DFT results

orthorhombic yttrium nickel germanide YNiGe in Pnma by DFT (PBE) → atomic volume 18 Å³ per atom
monoclinic B$_{2}$O$_{9}$S$_{2}$ in C2 by DFT (PBE) → atomic volume 13 Å³ per atom
rhombohedral Lu$_{2}$P$_{2}$SZn in R3m by r2SCAN+rVV10 → atomic volume 21 Å³ per atom
NaFe2O3 in Cm by r2SCAN+U → atomic volume 10 Å³ per atom [experimental value: NaFe2O3 (P-3m1): volume 10.42 Å³/atom (diffraction)]
Cs2RuH5 in Cm by DFT (r2SCAN) → atomic volume 19 Å³ per atom
KAuCl3 in C2/m, #12 by r2SCAN+rVV10 → atomic volume 27 Å³ per atom
LaCoC2 in Amm2 by DFT (PBE) → atomic volume 14 Å³ per atom
orthorhombic La-Sn compound La$_{3}$Sn$_{5}$ in Cmcm by DFT (r2SCAN) → atomic volume 29 Å³ per atom
TmPd2Sb in Fm-3m by DFT (PBE) → atomic volume 19 Å³ per atom
cubic cesium rubidium cobalt fluoride Cs$_{2}$RbCoF$_{6}$ in Fm$\bar{3}$m by DFT (r2SCAN) → atomic volume 18 Å³ per atom
triclinic manganese chromate in P$\bar{1}$ by r2SCAN+U → atomic volume 9 Å³ per atom [experimental value: MnCrO4 (Cmcm): volume 12.84 Å³/atom (298 K, diffraction)]
triclinic chromium vanadium oxide Cr$_{2}$V$_{2}$O$_{7}$ in P$\bar{1}$ by r2SCAN+U → atomic volume 10 Å³ per atom